DFT results

Crystal & Symmetry & Theory & net spin moment [μB/atom] & experiment \\
\hline
Ni5Pt2Fe2Mn & P4mm & DFT-PBEsol & 1.19 & - \\
Ba2CoWO6 & Fm-3m & DFT-r2SCAN & 0.30 & saturation moment per atom 0.21 μB (in a saturating field, 1.6 K, pulsed-field magnetization) \\